| Formula | Symmetry | System | measured | Theory | Result |
|---|---|---|---|---|---|
| TiVO4 | Pmc21 | - | - | HSEsol | net spin moment 0.2 μB per atom |
| orthorhombic Li8SiGeO8 | Amm2, No. 38 | +0.8% uniaxial strain along [010] | - | rigid-ion Morse (force field) | strain energy 0.228 meV/atom; σ_uniaxial (tensile > 0) 0.961 GPa |
| trigonal VHf2S3Se3 | P3m1, No. 156 | - | - | HSE06 | net spin moment 0.1 μB per atom |
| orthorhombic MnFeNiO4 | Imma, No. 74 | - | - | PBEsol | V/N 10 Å3/atom |
| orthorhombic PbB2CGe | Ima2, No. 46 | at 12 GPa | - | PBEsol | maximum distance from Ge to its first-shell neighbors 2.136 angstrom; relative volume variation -13.06 % |
| rhombohedral PtNi5Al2 | R-3m, No. 166 | at 6 GPa | - | PBE | N(E) within ~0.2 eV of EF 0.740 states/eV per atom |
| monoclinic ordered ZnS0.75Te0.25 | Cm, No. 8 | - | - | PBE | calculated band gap 0.7 eV |
| orthorhombic ordered GeS0.5Se0.5 | Pmm2, No. 25 | - | - | GLLB-SC | CBM effective mass 0.13 m0 |
| KTaO3 | Pm-3m | +1.5% uniaxial strain along [110] | unstrained KTaO3 (Pm-3m): smallest direct gap = 4.35 eV (single crystal, spectroscopic ellipsometry) | PBEsol | calculated smallest valence-to-conduction band gap at the same k-point 2.614 eV |
| rhombohedral Ga2AlN3 | R3, No. 146 | +2.4% biaxial strain in the (0001) plane | Ga2AlN3 (alloy, P63mc): band gap = 4.09 eV (film, photoluminescence peak) | HSE06@PBE | calculated band gap 3.3 eV |
| orthorhombic Al3PAs2 | Imm2, No. 44 | - | - | PBEsol | static dielectric constant κ 11 |
| rhombohedral ScLuO3 | R-3c, No. 167 | on the lattice of YLuO3 | - | PBEsol | hole effective mass (harmonic mean over directions) 0.792 m0 |
| orthorhombic ordered Mg0.8Zn0.2O | Immm, No. 71 | on the lattice of Mg4CdO5 | - | LDA | hole effective mass (harmonic mean over directions) 2.226 m0 |
| hexagonal HfSiC2 | P6_3mc, No. 186 | - | - | PET-MAD-S 1.6 (machine-learned potential) | modulus of rigidity (Hill average) 76.79 GPa; Young's modulus (Voigt–Reuss–Hill average) 198.7 GPa; elastic stiffness constant C11 280.0 GPa; elastic stiffness constant C12 93.42 GPa; elastic stiffness constant C13 103.9 GPa; elastic stiffness constant C33 285.4 GPa |
| rhombohedral YSc4In2N7 | R3m, No. 160 | -3% biaxial strain in the (11-20) plane, other dimensions held | - | PET-OMAD-S (machine-learned potential) | strain energy 33.06 meV/atom; average in-plane normal stress (+ tensile, − compressive) -15.68 GPa |
| orthorhombic KBiF4 | Cmmm, No. 65 | on the lattice of AgBiF4 | - | HSEsol | calculated band gap 4.4 eV |